Calculated properties

rhombohedral CeSrN2 in R-3m was studied in GW (G₀W₀@r2SCAN), where its computed band gap equals 1.9 eV. Within G₀W₀@r2SCAN, plus r2SCAN's shift by spin-orbit coupling, marcasite-type RuSb2 in Pnnm (on the r2SCAN structure) is found to have a computed band gap of 0.4 eV. In experiments on it, the band gap is 0.3 eV (powder, 300 K, thermal activation of conductivity). Within r2SCAN+U, rhombohedral PdMnF6 in R-3 is found to have a computed band gap of 1.8 eV. kesterite-type ZnCu2GeSe4 (r²SCAN-relaxed geometry) was studied in G₀W₀@HSE06, where its computed band gap equals 1.4 eV. In experiments on it, the band gap is 1.38 eV (powder, diffuse reflectance). tetragonal TiCu4S4 in I-42m was studied in GW (G₀W₀@r2SCAN), where its computed band gap equals 2.3 eV. La2CuSi2 in C2/m was studied in r2SCAN, where its computed band gap equals 0.0 eV. Within HSE06, rhombohedral Ru2AgCsO8 in R-3 is found to have a computed band gap of 1.0 eV. Within G₀W₀@r2SCAN, plus r2SCAN's shift by spin-orbit coupling, erlichmanite (OsS2) (r²SCAN-relaxed geometry) is found to have a computed band gap of 0.4 eV. Experiment gives it an optical gap of 2.0 eV (300 K, direct). Within G₀W₀@HSE06, BiCu3S3 in P212121 (on the r2SCAN structure) is found to have a computed band gap of 1.9 eV. In experiments on BiCu3S3 (P212121), the band gap is 1.2 eV (indirect, approximate, optical absorption). Within r2SCAN+rVV10, triclinic MnTl2SiS4 in P-1 is found to have a computed band gap of 2.2 eV. monoclinic Zn2AgCa8 in C2/m was studied in r2SCAN, where its computed band gap equals 0.0 eV. Within r2SCAN+rVV10, monoclinic SnNpK2Br8 in P2/m is found to have a computed band gap of 0.7 eV.